Computed values

Hf₃V₂Ga₆ (space group Pmmn) was studied in PBE, where its largest local magnetic moment (spin contribution) equals 0.000 μB.
Within PBE, NaLiMn₄S₈ (space group F4̄3m) is found to have a largest local magnetic moment (spin contribution) of 2.447 μB.
Within PBE, Ba2Fe2OS2F2 (space group I4/mmm) (-3.6% uniaxial strain along [001]) is found to have a largest local magnetic moment (spin contribution) of 3.493 μB.
MnVOF₅ (space group P3₁) was studied in r2SCAN, where its largest local magnetic moment (spin contribution) equals 4.510 μB.
Within LDA, Ho₂O₂S (space group P3̄m1) is found to have a largest local magnetic moment (spin contribution) of 3.822 μB. When it is measured, the ordered moment is 7.9 μB (for Ho, 1.5 K).
MnFeC₂O₆ (space group R3̄) was studied in optB88-vdW+U, where its largest local magnetic moment (spin contribution) equals 4.618 μB.
Within PBEsol, RbFeF3 (space group Pm-3m) (remark: not the ground state) is found to have a largest local magnetic moment (spin contribution) of 3.545 μB. Experimentally, it has an ordered moment of 4.6 μB (for Fe).
Ag₂CoSnO₄ (space group Pc) was studied in PBE+U, where its largest local magnetic moment (spin contribution) equals 2.670 μB.
Within PBE+U, Li3AuMn2O4 (space group Fddd) is found to have a largest local magnetic moment (spin contribution) of 4.360 μB.
HfCo₆Ge₆ (space group P6/mmm) was studied in PBE, where its largest local magnetic moment (spin contribution) equals 0.000 μB.
MgCoO2 (space group R-3m) (at 2 GPa) was studied in HSE06, where its largest local magnetic moment (spin contribution) equals 2.622 μB.
RbCdVF₆ (space group Imma) was studied in r2SCAN, where its largest local magnetic moment (spin contribution) equals 1.850 μB.
HfNb₂TiO₈ (space group Cmm2) was studied in LAK, where its largest local magnetic moment (spin contribution) equals 0.693 μB.
Within r2SCAN, Na₄Ti₃NiO₈ (space group R3̄m) is found to have a largest local magnetic moment (spin contribution) of 1.650 μB.
CoMgV4O8 (space group F-43m) (on the lattice of CoMgCr4O8) was studied in HSE03, where its largest local magnetic moment (spin contribution) equals 2.686 μB.
rutile NiF₂ was studied in r2SCAN, where its largest local magnetic moment (spin contribution) equals 1.736 μB. As measured, NiF2 (P42/mnm) has an ordered moment of 2 μB (rutile, for Ni).
Within LDA (VWN), CoCl₂ (space group P3̄m1) is found to have a largest local magnetic moment (spin contribution) of 2.484 μB. In experiments on CoCl2 (rhombohedral, R-3m), the ordered moment is 3.1 μB (for Co, neutron diffraction).
Within PBE+U, TlMnGeO₄ (space group Pnma) is found to have a largest local magnetic moment (spin contribution) of 4.630 μB.
Within PBE, grattarolaite (Fe₃PO₇) (+2.4% biaxial (0001) strain at constant perpendicular cell length) (remark: not the ground state) is found to have a largest local magnetic moment (spin contribution) of 3.990 μB and a direction-averaged in-plane stress σip (positive for tension) of 5.966 GPa. Experiment gives unstrained Fe3PO7 (rhombohedral, non-centrosymmetric, R3m) an ordered moment of 4.3 μB (powder, for Fe).
Within HSE06, CdCr₂S₄ thiospinel (+1% biaxial (001) strain at constant perpendicular cell length) is found to have a largest local magnetic moment (spin contribution) of 2.895 μB. In the lab, unstrained CdCr2S4 (normal cubic spinel, Fd-3m) shows an ordered moment of 3 μB (single crystal, for Cr, 2 K, SQUID magnetometry).
Within PBEsol, EuSrTi₂O₆ (space group I4̄2m) (+2% biaxial (100) strain at constant perpendicular cell length) is found to have a largest local magnetic moment (spin contribution) of 6.439 μB, a ΔE vs. the undeformed cell of 12.01 meV per atom and a direction-averaged in-plane stress σip (positive for tension) of 8.261 GPa.
Within PBE+U, Eu₂SiS₄ (space group P2₁/m) is found to have a largest local magnetic moment (spin contribution) of 6.740 μB.
KMnW₂O₈ (space group P1̄) was studied in PBE+U, where its largest local magnetic moment (spin contribution) equals 3.830 μB.
Within PBE+U, Ag4Cr3MnO8 (space group C2/m) is found to have a largest local magnetic moment (spin contribution) of 3.930 μB.